First-principles data

r²SCAN predicts that DyHfN2I (P3m1) has a volume of 19.2 Å³/atom.

r2SCAN+rVV10 gives HfZnLuN$_{3}$ (#160) a formation energy from the elements of -1.55 eV per atom.

HSE06 predicts that Al$_{2}$Si$_{2}$O$_{7}$ (#14) has a formation energy from the elements of -2.99 eV per atom. Measurements on Al2Si2O7 (metakaolinite) find a formation enthalpy of -3.125 eV/atom (298 K).

HSE06, on the structure from r2SCAN+rVV10 predicts that RuTiTe (#216) has a high-frequency dielectric constant (HSE06) of 15.42.

r2SCAN+rVV10 predicts that the (100) surface of MgAl2SiAs4 (I-4) has a surface energy per unit area of 1.04 J/m².

HSE06 predicts that MoB2S4 (P-3m1) has a calculated minimum direct band gap of 2.43 eV.

r2SCAN+rVV10 gives HfF$_{3}$ (#221) a transport spin polarization (negative if minority spins dominate) of 81 %, a √⟨v_F²⟩ of 4.26 10⁵ m/s, a minimum plasma frequency over all directions of 3.38 eV, a product of bulk resistivity and electron mean free path of 18.6 10⁻¹⁶ Ω m², a ρ$_{0λ}$ along the optimal transport axis of 18.6 10⁻¹⁶ Ω m² and a (ρλ)_max (worst axis) of 18.6 10⁻¹⁶ Ω m².

GGA-PBEsol gives Ga$_{2}$Cd$_{2}$PdNi$_{3}$ (#123) a total magnetic moment per atom of 0.00 μB/atom.

GGA-PBEsol gives Li2Ba3Zr(PO4)4 (P-3) a total magnetic moment per atom of 0.00 μB/atom.

r2SCAN+rVV10 gives the (10-12) Cd$_{2}$Hg surface (#194) an E$_{vac}$ − E$_{F}$ of 4.20 eV.

HSE06 gives Sn$_{4}$GaInK$_{2}$ (#9) a calculated electronic band gap of 0.87 eV.

HSE06+D3 predicts that AlHg$_{2}$AgSe$_{4}$ (#121) has a formation energy from the elements of -0.49 eV per atom.

r²SCAN gives the (111) surface of SiO2 (I-43m) (remark: may be polar) a surface energy per unit area of 1.15 J/m². Measurements on SiO2 (phase not stated) find a mean surface energy of 0.287 J/m².

r²SCAN gives Mo$_{8}$O$_{15}$N (#2) a width of the energy window where the principal components of Re ε differ in sign of 0.00 eV, a chroma √(a*² + b*²) of 13, a color coordinate L* of 52, a colour coordinate a* of 13, a b* color value (+ yellow, − blue) of 0.0 and a lowest plasma energy E$_{p}$ over electric-field directions of 1.66 eV.

r²SCAN predicts that Ta$_{3}$SiN$_{4}$ (#221) has a volume of 10.6 Å³/atom.

Boltzmann equation in r2SCAN predicts that AgYSe$_{2}$ (#156) (temperature: 300) has a mean relative phonon linewidth at room temperature (BTE, r2SCAN) of 9.10 %.

r2SCAN+U gives Cu$_{3}$TlO$_{2}$ (#216) a mass per unit volume of 6.50 g/cc and a signed distance to the hull of all other phases (positive above) of 118 meV per atom.

r2SCANh predicts that chalcopyrite MgSiP2 (I-42d) has a volume of 20.8 Å³/atom. Measurements on MgSiP2 (I-42d) find a volume of 20.65 Å³/atom (diffraction).

r²SCAN predicts that NiCa$_{2}$N$_{2}$ (#139) has a B$_{0}$ of 93 GPa.

r²SCAN gives the (221) HgLi$_{3}$ surface (#221) a surface energy per unit area of 0.55 J/m².

phonons at Γ and the response to a field (r2SCAN+rVV10) predicts that LaIr4Sn3Sb9 (R3) (temperature: 300, bands: hse06, carriers: electrons, doping: 19) has a relative permittivity ε$_{r}$ (static, AMSET input) of 55.1 and an effective polar optical phonon energy ħω_po of 10 meV.

r²SCAN predicts that Ti$_{4}$ON$_{3}$ (#221) has a volume of 9.5 Å³/atom.

r²SCAN gives Cr$_{2}$Ag$_{2}$O$_{7}$ (#2) a calculated electronic band gap of 1.46 eV.

Boltzmann equation in PET-MAD, on a structure that the potential relaxed and DFT didn't predicts that AuCuSiTe$_{3}$ (#9) (temperature: 300) has a Tr(κ$_{L}$)/3 at room temperature (BTE, ML interatomic potential) of 0.38 W/m-K, a maximum directional lattice thermal conductivity κ$_{lat}$ at room temperature (BTE with MLIP force constants) of 0.42 W/m-K, a smallest principal value of the MLIP-based BTE lattice thermal conductivity tensor at room temperature of 0.32 W/m-K, a lattice thermal conductivity anisotropy ratio κ$_{max}$/κ$_{min}$ at room temperature (BTE, machine-learned potential) of 1.33, an average lattice thermal conductivity without isotope scattering at room temperature from the Boltzmann transport equation with a machine-learned interatomic potential of 0.39 W/m-K and an avg. phonon linewidth/frequency (300 K, BTE, ML potential) of 6.77 %.